compound & symmetry & case & method & remark & result & expt. \\
\hline
K$_{2}$TaBiO$_{6}$ & Fm$\bar{3}$m & - & GGA-PBEsol & - & volume per atom 14 Å3/atom & - \\
CsBiN & C2/m & - & HSE & doubtful: it relaxed to a cell whose proportions differ from the given one's by over 8% & volume per atom 42 Å3/atom & - \\
gamma-triphosphorus pentanitride & - & - & GGA-PBEsol & - & volume per atom 9 Å3/atom & volume 9.25 Å³/atom (diffraction) \\
Y$_{3}$AlO & Pm$\bar{3}$m & - & WC & - & enthalpy of formation -1.5 eV/atom & - \\
Pb4HgSe2Te3 & R3m & - & r²SCAN+rVV10 & - & calculated bandgap 0.5 eV & - \\
wolframite-type indium vanadate & - & at 3 GPa & optPBE-vdW & - & calculated bandgap 1.6 eV & - \\
LiTiPtIn & F$\bar{4}$3m & - & MACE-MPA-0 (machine-learned potential) & - & arithmetic mean of the Voigt and Reuss shear moduli 58.15 GPa; E$_{VRH}$ 152.4 GPa; elastic stiffness c11 173.9 GPa; elastic stiffness c12 114.2 GPa; elastic stiffness c44 90.65 GPa; ν$_{H}$ 0.310 & - \\
bismuth selenide (Bi$_{2}$Se$_{3}$) & P2$_{1}$/m & -4.5% biaxial strain in the (100) plane & r²SCAN & - & volume per atom 31 Å3/atom & unstrained Bi2Se3 (R-3m): volume 28.38 Å³/atom (diffraction) \\
Ir$_{2}$InPb & P4/mmm & on the lattice of Ir2InGa & MACE-MPA-0 (machine-learned potential) & - & lowest ω$_{opt}$(Γ) (< 0 if imaginary) 103.9 1/cm & - \\
SrCdAsI & R$\bar{3}$m & -2% biaxial strain in the (0001) plane & PET-OMat-S+D3(BJ) (machine-learned potential) & - & ΔE vs. the undeformed cell 5.664 meV per atom; half-trace of the in-plane stress tensor (compression negative) -1.491 GPa & - \\
BaPdCuGa & R3m & +3% biaxial strain in the (0001) plane, other dimensions held & GGA-PBEsol & - & lowest ω$_{opt}$(Γ) (< 0 if imaginary) 42.45 1/cm & - \\
CaCd$_{2}$O$_{3}$ & P$\bar{3}$m1 & - & r²SCAN & - & calculated E$_{g}$ (direct) 1.434 eV & - \\
black phosphorus (P) & - & +4.5% shear strain between [100] and [001] & LDA & without LO-TO splitting & highest phonon wavenumber at q = 0 (without LO–TO splitting) 470 1/cm & unstrained P (orthorhombic A17 black phosphorus, Cmce): highest zone-centre phonon 467 cm⁻¹ (Raman) \\
YScCuNi & F$\bar{4}$3m & - & HSE & doubtful: it includes the strain energy of another functional's geometry & enthalpy of formation -0.3 eV/atom & - \\
Cu2 Ga1 Sc1 Se4 & I-42m & - & N12 & - & elastic stiffness c13 53.02 GPa; elastic stiffness c33 74.37 GPa; elastic stiffness c44 20.66 GPa; ν$_{H}$ 0.384 & - \\
CsLiMnTe2 & I-4m2 & +0.8% biaxial strain in the (001) plane & LAK & not the ground state & magnetic moment per atom 1.0 μ_B/atom & - \\
Na$_{2}$AcYTe$_{3}$S & Pm & - & r²SCAN & - & enthalpy of formation -1.7 eV/atom & - \\
Ga2Te5 & C2/m & - & SevenNet-0+D3(BJ) (machine-learned potential) & - & volume per atom 31 Å3/atom & - \\
In$_{4}$AlGaP$_{2}$As$_{4}$ & Cm & -1.5% biaxial strain in the (001) plane & HSE & - & calculated bandgap 1.0 eV & - \\
Ga$_{2}$Al$_{4}$N$_{5}$P & P3m1 & +2.25% biaxial strain in the (11-20) plane & HSE & - & volume per atom 12 Å3/atom & - \\
ScZn$_{3}$GaO$_{6}$ & R3m & - & r²SCAN & - & a-axis lattice constant 3.256 Å; c 41.27 Å; density ρ 5.348 g/cc; average nearest-neighbor distance 1.965 Å & - \\
RbLaPbF$_{6}$ & P3 & - & r²SCAN & - & average electron effective mass 1.90 m0 & - \\
Mg$_{2}$CdZnTe$_{4}$ & P$\bar{4}$m2 & - & GGA-PBEsol & - & lowest ω$_{opt}$(Γ) (< 0 if imaginary) 31.65 1/cm; average high-frequency dielectric constant 7.079; average κ$_{L}$ at 300 K 4.856 W m-1 K-1; lattice thermal conductivity κ$_{⊥}$ (normal to c) at 300 K 5.351 W m-1 K-1; phonon thermal conductivity along the c-axis at 300 K 3.865 W m-1 K-1; isotropic average of the lattice thermal conductivity tensor at 300 K in the absence of isotopic disorder 4.963 W m-1 K-1 & - \\
MoSnO$_{4}$ & P2$_{1}$3 & -1.5% biaxial strain in the (001) plane & r²SCAN & without LO-TO splitting & highest phonon wavenumber at q = 0 (without LO–TO splitting) 932 1/cm & MoSnO4 (P213): highest zone-centre phonon 911 cm⁻¹ (nanostructure, Raman) \\
LaNbS$_{4}$ & C2/c & - & GGA-PBEsol & - & volume per atom 23 Å3/atom & - \\
iridium pernitride (IrN$_{2}$) & P2$_{1}$/c & - & SevenNet-l3i5 (machine-learned potential) & without LO-TO splitting & highest phonon wavenumber at q = 0 (without LO–TO splitting) 807 1/cm & - \\
BaSiN$_{2}$ & I$\bar{4}$2d & +1.6% biaxial strain in the (110) plane & SOGGA11 & - & lowest ω$_{opt}$(Γ) (< 0 if imaginary) 72.33 1/cm; average high-frequency dielectric constant 5.953; long-wavelength index of refraction (isotropic average) 2.440 & - \\
ZnSnO3 & C2/m & - & PET-OMat-S (machine-learned potential) & - & bulk modulus 122 GPa & - \\
Rh2AgGa3 & P4/mmm & - & r²SCAN & - & volume per atom 15 Å3/atom & - \\
BaCaSe$_{2}$O$_{6}$ & R$\bar{3}$ & - & GGA-PBEsol & - & volume per atom 16 Å3/atom & - \\
Ta2AlC & Cm & - & r²SCAN & - & calculated bandgap 0.0 eV & Ta2AlC (211 MAX phase, P63/mmc): band gap 0 eV (a metal, no gap) \\
SrCo3Ga2 & P6/mmm & - & PET-OMat-S (machine-learned potential) & - & volume per atom 16 Å3/atom & - \\